Simulation summary

K2TaSbO6 (P4/mmm), ε_[110] = +1%, uniaxial | rSCAN | mean electron mass: 0.25 electron masses
θ-Al2O3 (C2/m), +1% [010] uniaxial strain, lateral dimensions fixed | PET-OMAD-S (machine-learned potential) | energy relative to the unstrained cell: 1.192 meV/atom | uniaxial stress, positive in tension: 3.979 GPa
Ba2ZrTiO6 (Fm-3m) | PBE | calculated smallest direct gap: 2.393 eV
In2AuSn (P-3m1) | LDA (remark: doubtful: it includes the strain energy of another functional's geometry) | energy of formation: 0.0 eV per atom
ordered GaP0.5Sb0.5 (R-3m), constrained to the In2PSb lattice | rev-vdW-DF2 | density of states within about 0.2 eV of the Fermi level: 0.553 states/eV per atom | mean Fermi velocity: 7.645 10⁵ m/s
ordered ZrSSe0.5Te0.5 (P3m1) | PBE+D3(BJ) | density of states within about 0.2 eV of the Fermi level: 0.193 states/eV per atom
spinel Si3N4 | HSE06@PBE | calculated band gap: 4.7 eV [measured: band gap 5.05 eV (γ, spinel, direct)]
Ga7AlP3As5 (Cm), -3% uniaxial strain along [001] | PBE | calculated smallest direct gap: 0.661 eV
ordered Sn0.5Ge0.5Se (R-3m), +2.4% isotropic strain within the (0001) plane | revTPSS | calculated band gap: 0.0 eV
Ge2ZrSnO6 (R3m), at 3 GPa | PBEsol | volume: 14 Å³ per atom
Cs2HgF4 (I4/mmm) | LDA | lattice constant a: 4.537 Å | lattice constant c: 14.03 Å | density: 6.238 g/cm³ | mean distance to the nearest neighbour: 2.397 Å | shortest distance from Cs to its first shell of neighbours: 2.798 Å | longest distance from Cs to its first shell of neighbours: 3.215 Å [measured: a = 4.625 Å (single crystal, single-crystal diffraction)]
ordered CsSnCl1.5I1.5 (P-4m2) | PBE | lowest optical phonon at the zone centre (negative if imaginary): -125.0 cm⁻¹
Mn2Ni4CdGa (R-3m) | PBEsol | density: 8.837 g/cm³ | mean distance to the nearest neighbour: 2.449 Å | lattice constant a: 4.110 Å | lattice constant c: 20.30 Å | mean distance from the Cd site to its 14 nearest neighbours: 2.724 Å
2H-WS2 (P63/mmc) | GFN1-xTB (tight binding) (remark: doubtful: it relaxed to a cell whose proportions differ from the given one's by over 8%) | elastic constant C33: 81.87 GPa | elastic constant C44: 12.38 GPa | Poisson's ratio (Hill average): 0.257
Be2NiZnAl2 (Pm), at 12 GPa | PBEsol | volume: 12 Å³ per atom
ZrAsBr, ultrathin sheet, under an in-plane biaxial strain of +2% | PBE (remark: doubtful) | electron affinity: 4.5 eV
YScAlN3 (P3m1) | r2SCAN+D3(BJ) | static permittivity: 37
ordered ZnSn0.5Ge0.5O3 (R3), -0.75% isotropic strain within the (10-10) plane | PBEsol (remark: doubtful) | hole mass (harmonic mean over directions): 2.729 m_e
ordered Ga0.5Sc0.5N (P3m1) | vdW-DF2 | calculated smallest direct gap: 1.586 eV
TaMoSe4 (P-6m2) | vdW-DF-cx | density of states within about 0.2 eV of the Fermi level: 0.427 states/eV per atom
ordered Ge0.5Si0.5O2 (Cmmm), +1.5% [100] uniaxial strain, lateral dimensions fixed | PBEsol | static permittivity: 13
Zn4InFeO7 (P63/mmc) | PBE+U | net moment: 0.4 μB per atom
ordered In0.5Al0.5P (P-4m2), +2.4% [001] uniaxial strain, lateral dimensions fixed | GFN1-xTB (tight binding) | energy relative to the unstrained cell: 3.810 meV/atom | uniaxial stress, positive in tension: 2.118 GPa
Ni3SeO6 (R3) | PBEsol (remark: not the ground state) | lowest optical phonon at the zone centre (negative if imaginary): 153.4 cm⁻¹